DFT results

With revPBE+D3(BJ), we obtain for cubic Mg3Cu3As4 in P-43m (+3% biaxial strain in the (001) plane) a near-Fermi-level density of states (DOS, window half-width ≈ 0.2 eV) of 0.515 states/eV per atom. Calculations on hexagonal MgY2Te4 in P-6m2 (+2% biaxial strain in the (0001) plane, other dimensions held) with revPBE yield a directionally averaged hole effective mass (harmonic mean) of 0.818 m₀, an E_strain of 6.226 meV per atom and an avg. in-plane stress (+ = tension) of 1.159 GPa. Calculations on InGa3As2Sb2 in R3m with DFT (LDA) yield a computed VBM–CBM gap of 0.00 eV. Calculations on rhombohedral YSc5In2N8 in R3m (+4.5% uniaxial strain along [11-20], other dimensions held) with DFT-PBE (remark: doubtful) yield an electron effective mass of 0.48 m₀. Calculations on Sr2ZrSnS6 in P-3m1 (at 4.5 GPa) with DFT-PBEsol yield a lattice parameter a of 6.542 Å, a cell length c of 5.861 Å, a D_calc of 4.414 g/cc, a nearest-neighbor distance averaged over all atoms of 2.635 Å and an average nearest-neighbor distance at the 6-coordinate Zr site of 2.526 Å. Calculations on RuRhAl2 in P4/mmm (-2% uniaxial strain along [110]) with DFT-PBE yield a mean atomic volume of 13.4 Å³/atom. With rev-vdW-DF2, we obtain for PbZnS2 in R-3m (-4.5% biaxial strain in the (0001) plane) an out-of-plane strain ε_⊥ for the (0001) orientation of 4.734 %. Calculations on triclinic Cs3Mn2NiO6 in P1 with PBE+U yield a formation energy per atom of -1.68 eV atom⁻¹. Calculations on orthorhombic ordered Hf0.5Ti0.5Si2 in Amm2 (-1% uniaxial strain along [001]) with SevenNet-0 (machine-learned potential) yield a mean atomic volume of 15.5 Å³/atom. With DFT-PBEsol, we obtain for orthorhombic Pd2NiSi6 in Immm a D_calc of 5.452 g/cc, a nearest-neighbor distance averaged over all atoms of 2.377 Å, a lattice parameter a of 3.898 Å, a lattice constant b of 5.854 Å, a cell length c of 11.75 Å and an average nearest-neighbor distance at the 8-coordinate Pd site of 2.488 Å. With r²SCAN+rVV10, we obtain for orthorhombic Sb2WSe6 in Aea2 (remark: doubtful: it includes the strain energy of another functional's geometry) a formation energy per atom of -0.10 eV atom⁻¹. Calculations on alpha-quartz GeO2 in P3121 (+1.5% uniaxial strain along [11-20]) with GW (G₀W₀@PBE) yield a computed VBM–CBM gap of 5.67 eV. Experiment gives unstrained GeO2 (hexagonal, quartz type, P3121) a band gap of 6.6 eV. Calculations on a sheet of ZnGeBr6 with GLLB-SC yield a computed lowest direct bandgap of 2.875 eV. Calculations on tetragonal ordered Mg0.75Zn0.25O in P4/mmm with DFT-PBEsol yield a formation energy per atom of -2.42 eV atom⁻¹. Calculations on orthorhombic In3PAs2 in Pmm2 (-2% biaxial strain in the (001) plane) with DFT-r2SCAN yield an E_strain of 6.006 meV per atom and an avg. in-plane stress (+ = tension) of -1.784 GPa. With GFN1-xTB (tight binding), we obtain for tetragonal ordered AlP0.8As0.2 in I-4m2 (remark: without LO-TO splitting) a highest optical phonon frequency at Γ of 424 1/cm. Calculations on orthorhombic ordered Zr0.25Ti0.75O2 in Immm with rigid-ion Morse (force field) yield a mean atomic volume of 11.1 Å³/atom. With PET-OMAD-S+D3(BJ) (machine-learned potential), we obtain for InGa3Se4 in Cm (+0.75% uniaxial strain along [100]) a mean atomic volume of 24.1 Å³/atom. Calculations on monoclinic Cu2PbO2 in C2/c (-1.5% biaxial strain in the (001) plane) with DFT-PBE yield a lattice parameter a of 8.144 Å, a lattice constant b of 8.318 Å, a cell length c of 6.160 Å, a D_calc of 7.870 g/cc, a nearest-neighbor distance averaged over all atoms of 1.958 Å and a shortest Cu–neighbor distance in the first coordination shell of 1.873 Å. Experiment gives Cu2PbO2 (C2/c) a = 8.223, b = 8.289, c = 6.015 Å (diffraction, on the paper's own axes). Calculations on orthorhombic SnPbGe2 in Pmm2 (-2.4% biaxial strain in the (100) plane) with DFT-r2SCAN (remark: without LO-TO splitting) yield a highest optical phonon frequency at Γ of 229 1/cm. Calculations on trigonal Zn2HgSeTe2 in P3m1 with WC (remark: doubtful) yield a Voigt–Reuss–Hill shear modulus of 14.94 GPa, a polycrystalline Young's modulus (Hill) of 40.81 GPa, an elastic tensor component C11 of 72.24 GPa, an elastic tensor component C12 of 42.64 GPa, an elastic tensor component C13 of 35.58 GPa and an elastic tensor component C33 of 84.99 GPa. With EAM (force field), we obtain for Fe3Co2Ni in P4/mmm a Voigt–Reuss–Hill shear modulus of 58.99 GPa, a polycrystalline Young's modulus (Hill) of 158.2 GPa, an elastic tensor component C11 of 191.3 GPa, an elastic tensor component C12 of 153.5 GPa, an elastic tensor component C13 of 153.7 GPa and an elastic tensor component C33 of 191.7 GPa. Calculations on NaNi5F12 in Cmmm with PBE+U yield a mean atomic volume of 11.7 Å³/atom. Calculations on BiGaSe2Te in P3m1 with DFT (LDA) yield a near-Fermi-level density of states (DOS, window half-width ≈ 0.4 eV) of 0.238 states/eV per atom. With rev-vdW-DF2, we obtain for trigonal B2NAs in P-3m1 (on the lattice of B2NP) a nearest-neighbor distance averaged over all atoms of 1.915 Å and an average nearest-neighbor distance at the 6-coordinate As site of 2.217 Å. Calculations on HfZrS2Se2 in Cm with PBE+D3(BJ) yield a directionally averaged hole effective mass (harmonic mean) of 0.295 m₀. With optB88-vdW, we obtain for cubic TiNbAl2 in Fm-3m (remark: without LO-TO splitting) a highest optical phonon frequency at Γ of 290 1/cm. Calculations on trigonal Zr2InS3 in P-3m1 (at 1 GPa) with PBE+SOC yield a computed VBM–CBM gap of 0.00 eV. With PBEsol+U, we obtain for Ba2TiSnO6 in Amm2 (+1.6% uniaxial strain along [001]) an electron effective mass of 0.34 m₀. With DFT-PBEsol, we obtain for L12 NbIr3 (remark: without LO-TO splitting) a highest optical phonon frequency at Γ of 174 1/cm. With DFT-PBEsol, we obtain for tetragonal Ca2RuNbO6 in P4/mmm (at 1.5 GPa) a mean atomic volume of 11.9 Å³/atom. With revPBE, we obtain for trigonal Na2BaMgP2O8 in P-3 (-0.75% biaxial strain in the (0001) plane) a computed VBM–CBM gap of 5.33 eV.